Calculated properties

Within r2SCAN, hafnium niobium telluride (HfNbTe4) (space group P2/m, no. 10) (cell parameters taken from HfVTe4) is found to have a density of electronic states g(E) within roughly 0.2 eV on either side of the Fermi level of 0.552 states/eV per atom.
epsilon-NTa (space group P-62m, no. 189) was studied in PET-OMat-S (machine-learned potential), where its C44 equals 192.6 GPa.
Within PBE0@PBE, lithium silver chloride (LiAgCl2) (space group P4/mmm, no. 123) is found to have a theoretical band gap Eg of 3.62 eV.
Within r2SCAN, hafnium molybdenum sulfide (HfMoS5) (space group Pm, no. 6) (under 2.5 GPa pressure) is found to have a density of electronic states g(E) within roughly 0.4 eV on either side of the Fermi level of 0.192 states/eV per atom.
HfSnO4 (space group I41/a) was studied in optB86b-vdW, where its theoretical band gap Eg equals 3.18 eV.
Experiment gives CTi (Fm-3m) a longitudinal speed of sound of 10.12 km/s (ceramic, ultrasonic pulse-echo), a transverse speed of sound of 6.1 km/s (ceramic, 96% dense, pulse-echo ultrasonic) and a Debye temperature of 929 K (300 K). Experiment gives CTi (face centered cubic, Fm-3m) a Poisson's ratio of 0.19. Within LDA, zinc-blende CTi is found to have a νH of 0.415, a polycrystalline longitudinal sound velocity of 7.545 km/s, a transverse wave speed cT in a polycrystalline solid of 2.879 km/s and an elastic Debye temperature θD of 417.9 K.
Within PW91, ordered Ru2Ge0.5Si0.5 (space group P-6m2, no. 187) is found to have a density of electronic states g(E) within roughly 0.2 eV on either side of the Fermi level of 1.308 states/eV per atom, a spin polarisation of the electronic states near the Fermi level of -33.52 % and a highest spin moment of any atom of 0.577 μB.
Ge-I was studied in LDA, where its theoretical band gap Eg equals 0.29 eV.
Measurements on unstrained MoN (P63mc) find a band gap of 0 eV (a metal, no gap). δ-MoN (space group P63mc, no. 186) ((0001) plane strained biaxially by +2%) was studied in PBE+rVV10L, where its theoretical band gap Eg equals 0.00 eV.
Within PBE, CsCl-type LaZn (-3% (111) biaxial strain, out-of-plane dimension fixed) is found to have a density of electronic states g(E) within roughly 0.2 eV on either side of the Fermi level of 1.012 states/eV per atom, an average electron speed at the Fermi level of 4.335 10⁵ m/s, an energy difference ΔE with respect to the unstrained lattice of 19.64 meV per atom and an average in-plane normal stress (+ tensile, − compressive) of -4.109 GPa.
As measured, unstrained CsPbBr3 (Pnma) has a volume of 39.66 Å³/atom (293 K, diffraction). cesium lead bromide (CsPbBr3) (space group Amm2, no. 38) (+2.4% uniaxial deformation along [010]) was studied in LDA, where its volume per atom equals 37.4 Å³ per atom.
Experimentally, CdS (F-43m) at ambient pressure has a volume of 24.81 Å³/atom (diffraction). Within PBE, cadmium sulfide (CdS) (space group P63mc, no. 186) (under 4.5 GPa pressure) is found to have a volume per atom of 24.2 Å³ per atom.
ClCuMgP (space group Pmm2, no. 25) (-1.5% uniaxial deformation along [100]) was studied in PW91, where its volume per atom equals 22.5 Å³ per atom.
ScYAl2N4 (space group P4/mmm) was studied in PET-OMat-S (machine-learned potential) (remark: without LO-TO splitting), where its top zone-centre optical mode equals 736 cm⁻¹.
Sr2VSnS6 (space group P-3m1) (at 4.5 GPa) was studied in PBEsol, where its net magnetic moment μ equals 0.10 Bohr magnetons per atom.
As measured, Si0.5Ge0.5 (diamond-type random alloy, Fd-3m) has a highest zone-centre phonon of 490 cm⁻¹ (film, 300 K, Raman scattering). Within GFN1-xTB (tight binding), zinc-blende Si0.5Ge0.5 (space group F-43m, no. 216) ((001) plane strained biaxially by +1.5%) (remark: without LO-TO splitting) is found to have a top zone-centre optical mode of 323 cm⁻¹.
Experiment gives In0.75Ga0.25P (P63mc) a band gap of 1.6 eV (nanostructure, 10 K, photoluminescence assigned to band-to-band emission). Within HSE06@PBE, ordered In0.75Ga0.25P (space group P-4m2, no. 115) is found to have a theoretical direct band gap of 1.295 eV.
lithium bismuth oxide (Li7BiO6) (space group R3, no. 146) was studied in MACE-MPA-0 (machine-learned potential), where its volume per atom equals 10.3 Å³ per atom.
Within PBEsol, Ta3SnS6 (space group P63/mcm) (-1.6% biaxial strain in the (11-20) plane) is found to have a lattice strain Δd/d0 of the (11-20) planes of 0.676 %.
Within PBE, Al3AsPSb (space group Imm2, no. 44) (remark: without LO-TO splitting) is found to have a top zone-centre optical mode of 393 cm⁻¹.
Within PBE, CsCuI3 (space group P63/mmc) is found to have an E_form of -0.81 eV atom⁻¹.
In experiments on unstrained Cu2MnSn (Heusler, Fm-3m), the ordered moment is 4.1 μB (for Mn). Within PBEsol, the Cu-Mn-Sn compound Cu2MnSn (space group Cmcm, no. 63) ((100) plane strained biaxially by -2.25%) is found to have a density of electronic states g(E) within roughly 0.2 eV on either side of the Fermi level of 0.498 states/eV per atom, a spin polarisation of the electronic states near the Fermi level of -21.30 %, a highest spin moment of any atom of 3.136 μB, an energy difference ΔE with respect to the unstrained lattice of 9.305 meV per atom and an average in-plane normal stress (+ tensile, − compressive) of -4.264 GPa.
Within r2SCAN, lead germanide (PbGe) (space group F-43m, no. 216) (cell parameters taken from SnGe) is found to have a density of electronic states g(E) within roughly 0.2 eV on either side of the Fermi level of 0.094 states/eV per atom.
delta-Ga3Ni5 (+3% uniaxial deformation along [100]) was studied in PET-OMat-S (machine-learned potential), where its energy difference ΔE with respect to the unstrained lattice equals 3.101 meV per atom and its uniaxial stress (+ tensile, − compressive) equals 2.938 GPa.
MgCdPb2O4 (space group P4mm) was studied in SCAN (remark: doubtful: it includes the strain energy of another functional's geometry), where its E_form equals -1.47 eV atom⁻¹.
Within r2SCAN, VNiSi (space group F-43m) is found to have a frequency of the lowest Γ-point optical mode (negative values denote imaginary frequencies) of 273.6 cm⁻¹.
Within LAK, a two-dimensional crystal of Hf3SSe7Ti is found to have an electron affinity (EA) of 5.24 eV.
LaGdH6 (space group R-3m) was studied in PET-OMat-S (machine-learned potential), where its C44 equals 30.06 GPa.
rubidium zinc cobalt fluoride (RbZnCoF6) (space group Imma, no. 74) was studied in PBE+U, where its net magnetic moment μ equals 0.00 Bohr magnetons per atom.
Within PET-MAD-S 1.6 (machine-learned potential), the Nb-Mo-Cu-Al compound NbMoCu3Al3 (space group Pm, no. 6) is found to have a K0 of 140 GPa.
BrClH2Sr2 (space group P4mm, no. 99) (+6.75% [110]/[001] shear strain) was studied in PBEsol, where its mean nearest-neighbour (NN) spacing equals 2.634 Å, its distance from hydrogen to the closest atom in its first coordination shell equals 2.430 Å and its longest H bond length in the first coordination shell equals 2.505 Å.
Experimentally, HfSi (Pnma) has a volume of 16.97 Å³/atom (diffraction). Within PBE, hafnium silicide (HfSi) (space group Cmcm, no. 63) is found to have a volume per atom of 17.7 Å³ per atom.